DFT results

With DFT (r2SCAN), we obtain for tricobalt tellurate in R3 (remark: the magnetic order is undecided) a net spin moment of 0.3 μB/atom.
With r²SCAN+rVV10, we obtain for Mg3Mn4O8 in R-3m an E_form of -2.4 eV atom⁻¹.
With hybrid DFT (HSE06), we obtain for AlSiP3 in Pnma a computed E_g of 0.6 eV.
Calculations on NaAcO2 in Pnma with DD-r²SCANH with spin-orbit coupling yield an E_g^dir − E_g (DD-r2SCANH) of 0.41 eV.
Calculations on LiV3O4 in I4/mmm with r²SCAN+rVV10 yield a net spin moment of 0.0 μB/atom.
Calculations on RbErO2 in R-3m with hybrid DFT (HSE06) (remark: 4f levels left out) yield a computed E_g of 5.1 eV.
With r²SCAN+rVV10, we obtain for Ag2In2GeS6 in Cc a ρ of 4.67 g/cm^3, an E_compound − E_competing phases of -3 meV per atom and a cohesive energy E_c of 3.63 eV atom⁻¹. Measurements on it find a density of 4.6604 g/cm³ (monoclinic, calculated from X-ray cell, X-ray diffraction).
With DFT-PBE, we obtain for MnGe2 in I4/mcm an E_form of 0.0 eV atom⁻¹.
Calculations on RbCdAs in Pnma with r²SCAN+rVV10 yield an E_form of -0.5 eV atom⁻¹.
With DFT (r2SCAN), we obtain for HfCo3 in Pm-3m a net spin moment of 0.7 μB/atom. Measurements on HfCo3 (C15, Fd-3m) find a saturation moment per atom of 0.09 μB.
With hybrid DFT (HSE06), we obtain for scheelite LuNbO4 in I41/a a computed E_g of 5.3 eV.
With r²SCAN+rVV10, we obtain for rubidium oxalate in Pbam an average volume per atom of 16 A^3/atom. In experiments on it, the volume is 16.09 Å³/atom (diffraction).